Simulation summary

monoclinic Rh2SnTe (P21/m)
functional: r²SCAN+rVV10
bulk modulus B_0: 141 GPa

tetragonal LaNbO4 (lanthanum niobate) (I41/amd)
functional: r²SCAN+rVV10
cell volume per atom: 16.4 A^3/atom
lab value: LaNbO4 (C2/c): volume 13.95 Å³/atom (diffraction)

hexagonal BaF2 (barium fluoride) (P-62m)
functional: r²SCAN
mass per unit volume: 5.47 g/cm^3
E_hull (compound itself excluded from the hull): 24 meV per atom
crystal binding energy relative to isolated atoms: 5.42 eV per atom
lab value: BaF2 (cubic, Fm-3m): density 4.83 g/cm³ (298 K); BaF2 (fluorite, Fm-3m): cohesive energy 5.29 eV per atom

hexagonal NiP (nickel monophosphide) (P63/mmc), (10-10) facet, no spin
functional: r²SCAN
surface energy per unit area: 1.02 J/m2

rhombohedral NiSnP2S6 (R3)
functional: r²SCAN+rVV10
modulus of elasticity in shear: 14 GPa
elastic modulus (E): 37 GPa

trigonal Cr2Ta2S7 (P3), (0001) facet
functional: r²SCAN
remark: on the Ta side of (0001), next to Ta
r2SCAN CH4(g) dissociative chemisorption barrier: 0.17 eV
dissociation barrier of adsorbed CH4 (r2SCAN): 0.52 eV
transition-state energy E_TS for dissociative adsorption of CH4 (r²SCAN): 0.17 eV
r2SCAN energy of CH4 fragments coadsorbed on neighboring sites: -1.16 eV

monoclinic KBiSe2 (C2/c)
functional: G₀W₀@r²SCAN (with r²SCAN's spin-orbit coupling added)
theoretical smallest direct gap from G0W0 with spin-orbit coupling: 1.23 eV
theoretical E_g,dir − E_g (G0W0+SOC): 0.00 eV

ReSeS (F-43m)
functional: HSE06 with spin-orbit coupling
E_g,dir − E_g (HSE06+SOC): 0.43 eV
decrease in the HSE06 bandgap on including SOC: 0.05 eV

ZnSc4Hf(AsO4)6 (Imm2)
functional: r²SCAN
E_hull (compound itself excluded from the hull): 14 meV per atom
crystal binding energy relative to isolated atoms: 5.35 eV per atom

tetragonal MgZnTe2 (I-42d), H_{i}
functional: the study of a defect in DD-RSH-CAM (with r²SCAN+rVV10's lattice and size correction)
DD-RSH-CAM donor ionization energy: 1.83 eV
DD-RSH-CAM acceptor transition level of the defect relative to the valence band maximum: 1.53 eV
DD-RSH-CAM depth of the defect's deepest level from the nearer band edge: 1.53 eV
formation energy of interstitial H⁺ with the Fermi level at the valence band maximum (DD-RSH-CAM, H2 gas reference): 0.65 eV

triclinic Ti15Sn4WO40 (P1), (010) facet
functional: r²SCAN
remark: may be polar
surface energy per unit area: 1.07 J/m2

trigonal Li3TlGa2O6 (P-31m), (0001) facet
functional: r²SCAN+rVV10
depth of the valence band maximum below the vacuum level in semilocal DFT: 6.93 eV
EA (semi-local DFT): 4.99 eV

orthorhombic HfSnO4 (Pmma)
functional: HSE06
theoretical electronic band gap: 3.13 eV

orthorhombic PdF4 (palladium tetrafluoride) (Fdd2)
functional: r²SCAN+rVV10
mass per unit volume: 5.03 g/cm^3
E_hull (compound itself excluded from the hull): -106 meV per atom
crystal binding energy relative to isolated atoms: 2.99 eV per atom

rhombohedral Zn2AuAlS4 (R-3m)
functional: r²SCAN
net spin moment: 0.00 μB per atom

cubic TiPd2Zn (Fm-3m), (331) facet
functional: r²SCAN
WF: 4.52 eV

RbSr2IO6 (R-3)
functional: r²SCAN
mass per unit volume: 4.86 g/cm^3
E_hull (compound itself excluded from the hull): 32 meV per atom
crystal binding energy relative to isolated atoms: 4.13 eV per atom

tetragonal PbMg2O4 (P4122)
functional: r²SCAN
cell volume per atom: 12.2 A^3/atom

monoclinic CsK3Si2As4 (Cm)
functional: r²SCAN+rVV10
theoretical electronic band gap: 1.26 eV

monoclinic BeSnAsP (Cc), Ga_{Sn}
functional: derived from HSE06, and from a hydrogen-like model (on r²SCAN's band mass), and from the study of a defect (r²SCAN, against HSE06's band edges)
formation energy of the ionized Ga dopant with the Fermi level at the valence band maximum: 0.75 eV

triclinic ScHf8TiN12 (P-1), (010) facet
functional: r²SCAN
surface energy per unit area: 2.02 J/m2

cubic Ir13Al12Si16 (Pm-3m)
functional: PBEsol
theoretical electronic band gap: 0.00 eV

arsenolite (As4O6) (Fd-3m)
functional: r²SCAN
cell volume per atom: 17.6 A^3/atom
lab value: volume 16.97 Å³/atom (295 K, diffraction)

AgIn3TeSe4 (P1)
functional: r²SCAN+rVV10
formation energy: -0.55 eV per atom